## RuMoN2 [#166]
DFT-PBEsol results
mean atomic volume: 9.6 Å³ per atom

## LaScO3 [#156]
DFT-PBE results
me*: 1.04 m_e

## LiAg2In [#225], fixed LiAg2Ge cell
DFT-PBEsol results
c44: 58.60 GPa
intraband plasma frequency ωp (isotropic average): 8.674 eV
direction-averaged resistivity scaling figure of merit (ρ0λ): 8.794 10⁻¹⁶ Ω m²
polycrystalline Poisson's ratio ν (Hill average): 0.400

## Mo2S3Se, freestanding sheet, biaxial strain ε∥ = -2.4%
DFT (r2SCAN) results
mean nearest-neighbor separation: 2.408 angstrom
z_max − z_min of the atomic positions: 3.312 angstrom
minimum first-shell coordination distance d_min of Se: 2.513 angstrom
longest Se bond length in the first coordination shell: 2.516 angstrom

## InBPSb [#160], at 3 GPa
DFT-PBEsol results
Debye temperature from elastic constants: 351.6 K

## L10 PtZn, at 3 GPa
DFT-PBE results
volume change: -1.641 %

## BeZn3S4 [#156]
PBE0@PBE results
computed energy band gap: 4.65 eV

## CdCl2 [#166], uniaxial strain ∥ [1-100]: -1.5%
DFT (LDA) results
remark: without LO-TO splitting
ω_max(Γ): 239 cm^-1

## Ta2AsP [#187]
DFT-PBEsol results
length of lattice vector a: 3.324 angstrom
unit-cell edge length c: 6.780 angstrom
mass per unit volume: 11.97 g cm⁻³
mean nearest-neighbor separation: 2.538 angstrom
minimum first-shell coordination distance d_min of As: 2.606 angstrom
longest As bond length in the first coordination shell: 2.606 angstrom

## Pb2NiN2 [#139], at 4 GPa
DFT (r2SCAN) results
computed energy band gap: 0.00 eV

## HfW [#221], +0.8% isotropic strain within the (110) plane
DFT-PBEsol results
mass per unit volume: 16.70 g cm⁻³
mean nearest-neighbor separation: 2.845 angstrom
minimum first-shell coordination distance d_min of Hf: 2.845 angstrom
longest Hf bond length in the first coordination shell: 2.876 angstrom
out-of-plane strain ε⊥ for the (110) orientation: -0.803 %

## Ba3Ru2O7 [#139]
DFT-PBEsol results
mean atomic volume: 13.9 Å³ per atom

## Ge2N2O [#36]
GLLB-SC results
computed min. direct gap: 4.858 eV

## LuVO3 [#221]
SCAN results
remark: doubtful
spin polarisation near the Fermi level: 95.75 %
largest atomic spin magnetic moment: 1.712 μB
experiment: LuVO3 (Pnma): ordered moment = 1.2 μB (single crystal, for V, single-crystal neutron diffraction and spherical neutron polarimetry)

## Ru2IrNi [P3m1]
DFT (r2SCAN) results
computed energy band gap: 0.00 eV

## NaAlO2 [#160], at 4.5 GPa
PBE+D3(BJ) results
mean atomic volume: 10.0 Å³ per atom

## Sn3N4 [#220]
DFT-PBE results
mass per unit volume: 6.438 g cm⁻³
mean nearest-neighbor separation: 2.070 angstrom
length of lattice vector a: 7.520 angstrom
average nearest-neighbor distance at the 4-coordinate Sn site: 2.070 angstrom
experiment: Sn3N4 (γ, spinel, Fd-3m): density = 7.42 g/cm³

## WS2, freestanding sheet, fixed WSe2 cell
DFT-PBE results
lowest q = 0 optical phonon frequency ν_opt (minus sign if imaginary): 273.0 cm^-1

## MgZn3O4 [Amm2], -2.4% biaxial strain in the (010) plane
DFT-PBEsol results
me*: 0.22 m_e

## fcc Au
RPBE results
mean atomic volume: 18.8 Å³ per atom
experiment: volume = 16.88 Å³/atom (293 K, diffraction)

## LaYNb2O8 [#5]
HSEsol results
computed energy band gap: 5.28 eV

## MgSO [#160], (0001) biaxial strain, ε∥ = +1.6%, ε⊥ = 0
DFT-PBEsol results
mean nearest-neighbor separation: 1.896 angstrom
minimum first-shell coordination distance d_min of O: 1.720 angstrom
longest O bond length in the first coordination shell: 1.720 angstrom

## Hf2Pd [#139]
PET-OMat-S (machine-learned potential) results
remark: without LO-TO splitting
ω_max(Γ): 163 cm^-1

## Sr3AlNbO7 [#107]
MACE-MPA-0 (machine-learned potential) results
Voigt–Reuss–Hill shear modulus: 58.48 GPa
Young's modulus (Voigt–Reuss–Hill average): 148.6 GPa
c11: 248.9 GPa
c12: 75.54 GPa
c13: 84.48 GPa
c33: 97.00 GPa